Simulation summary

| Formula | Space group | System | Functional | Remark | Result | experimental value |
|---|---|---|---|---|---|---|
| tetragonal barium dicarbide | I4/mmm | with r2SCAN cell and atomic positions | AFQMC | - | atomisation energy per atom 5.78 eV per atom | - |
| AgTe | Pnma | on the r2SCAN structure | DD-r2SCANH | without spin–orbit coupling, which may invert its bands | calculated VBM–CBM gap 0.77 eV | band gap = 0.73 eV (orthorhombic) |
| BaGa4Se7 | Pc | - | BLYP | - | atomic volume 30.3 Å^3/atom | volume = 26.01 Å³/atom (93 K, diffraction) |
| KSi2P3 | C2/c | - | r2SCAN0 | - | calculated direct band gap 2.58 eV | - |
| LaSbS2Br2 | P21/c | - | vdW-DF-cx | - | atomic volume 27.3 Å^3/atom | volume = 28.48 Å³/atom (diffraction) |
| Tl2BiP2S7 | C2/c | - | RPBE | it relaxed far from the starting structure | lattice parameter along the a axis 24.437 Å; b 7.073 Å; unit-cell edge length c 20.513 Å; lattice parameter β 118.49 deg | - |
| FeB-type hafnium monosilicide | - | - | r2SCAN+D4 | - | atomic volume 16.8 Å^3/atom | volume = 16.97 Å³/atom (diffraction) |
| L12 TiRh3 | - | - | RPBE | - | E_form -0.62 eV per atom | - |